First-principles data

r2SCAN+rVV10 run on Cd2Sr2I (space group P63/mmc, no. 194) finished: average volume per atom = 35.5 Å^3/atom
r2SCAN run on K5Sb2I (space group I4/mcm, no. 140) finished: average volume per atom = 42.0 Å^3/atom
r2SCAN run on NbBa2SbO6 (space group R3, no. 146) finished: average volume per atom = 16.4 Å^3/atom
r2SCAN run on Li2Cu3Al (space group P-62m) finished: average volume per atom = 12.5 Å^3/atom
r2SCAN run on Re2O5 (space group P2/m, no. 10), non-spin-polarized finished: average volume per atom = 12.5 Å^3/atom
r2SCAN run on CaAuAl (space group Pnma) finished: average volume per atom = 21.2 Å^3/atom
r2SCAN+rVV10 run on MgLaKCl6 (space group P3, no. 143) finished: average volume per atom = 23.4 Å^3/atom
r2SCAN+rVV10 run on RhTe2 (space group Pnnm) finished: average volume per atom = 23.8 Å^3/atom [lab value: RhTe2 (Pa-3): volume = 22.27 Å³/atom (diffraction)]